CuAl2Se4 [I-42m] by LDA (VWN) -> density of states within about 0.2 eV of the Fermi energy 0.568 states/eV per atom
Li2O [Fm-3m], -0.5% uniaxial strain along [001] by TASK -> calculated bandgap energy 7.12 eV [measured: unstrained Li2O (Fm-3m): optical gap = 6.6 eV (optical absorption)]
ordered In0.75Al0.25As0.25Sb0.75 [Pm] by MACE-MPA-0 (machine-learned potential) -> bulk modulus B0 45 GPa
cubic perovskite NiO3Sr by TM -> density of states within about 0.4 eV of the Fermi energy 0.958 states/eV per atom, max. atomic spin moment ms 0.537 μ_B
ordered Mg0.25Hg0.75O [Cmmm] by HSE06 -> calculated bandgap energy 0.00 eV
AgInTe2 [R3m] by r²SCAN (remark: without LO-TO splitting) -> highest-frequency Γ mode without LO–TO splitting 185 cm^-1 [measured: AgInTe2 (I-42d): highest zone-centre phonon = 168 cm⁻¹ (far-infrared reflectivity)]
BeZn3S3Te [P3m1] by r2SCAN0 -> calculated bandgap energy 2.33 eV
Al2B4N3P3 [C222], -1.5% uniaxial strain along [100] by PET-OMat-S (machine-learned potential) -> lattice thermal conductivity at 300 K, averaged over x, y and z 27.01 W m⁻¹ K⁻¹, mean phonon thermal conductivity κph at 300 K, excluding phonon-isotope scattering 27.29 W m⁻¹ K⁻¹
As2Ga5N3 [R3m] by PBEsol (remark: without LO-TO splitting) -> highest-frequency Γ mode without LO–TO splitting 628 cm^-1
MgO3Zn2 [I4/mmm], pressure: 3 GPa by HSE06 -> calculated minimum direct band gap 4.572 eV [measured: MgO3Zn2 (alloy, P63mc): band gap = 3.99 eV (film, optical transmission)]
ordered K0.5Rb0.5HF2 [I422] by PBEsol -> static εr 7.2
Mo2Ru3Ir2Rh [Amm2] by HSE06 -> calculated bandgap energy 0.00 eV